## wurtzite InSb
PW91 results
volume: 36 Å³ per atom
experiment: InSb (F-43m): volume 34.12 Å³/atom (diffraction)

## K<sub>2</sub>SnCSiO<sub>7</sub> [P2<sub>1</sub>/m]
SevenNet-0 (machine-learned potential) results
lowest optical phonon at the zone centre (negative if imaginary): 43.65 cm⁻¹

## ZnTe [F-43m]
PET-MAD-S 1.6+D3(BJ) (machine-learned potential) results
volume: 28 Å³ per atom
experiment: volume 28.22 Å³/atom (diffraction)

## delta-YH2 [Fm-3m]
PET-MAD-S 1.6 (machine-learned potential) results
shear modulus (Hill average): 47.21 GPa
Young's modulus (Hill average): 115.9 GPa
elastic constant C11: 115.8 GPa
elastic constant C12: 48.57 GPa
elastic constant C44: 59.30 GPa
Poisson's ratio (Hill average): 0.228
experiment: shear modulus 56.6 GPa (polycrystal, resonant ultrasound spectroscopy), Young's modulus 139 GPa (polycrystal, resonant ultrasound spectroscopy)

## cadmium manganese zinc telluride (CdMn<sub>2</sub>ZnTe<sub>4</sub>) [Cm], +2% isotropic strain within the (001) plane
DFT-PBEsol results
volume: 31 Å³ per atom

## CCTO (CaCu<sub>3</sub>Ti<sub>4</sub>O<sub>12</sub>)
DFT-PBE results
lattice constant a: 7.460 Å
density: 4.912 g/cm³
mean distance to the nearest neighbour: 2.013 Å
shortest distance from Ca to its first shell of neighbours: 2.617 Å
longest distance from Ca to its first shell of neighbours: 2.617 Å
experiment: a = 7.397 Å (ceramic, XRD)

## bcc Fe [Im-3m]
optB88-vdW results
density of states within about 0.2 eV of the Fermi level: 0.948 states/eV per atom
mean Fermi velocity: 4.065 10⁵ m/s
spin polarisation near the Fermi level: 46.12 %
elastic constant C11: 298.7 GPa
largest spin moment on one atom: 2.197 μB
experiment: C11 226 GPa (α, 298 K), ordered moment 2.18 μB (for Fe, spin moment, 3d plus 4s, neutron diffraction)

## Ge<sub>2</sub>Ta<sub>2</sub>O<sub>7</sub> [Fd-3m]
DFT-PBE results
volume: 13 Å³ per atom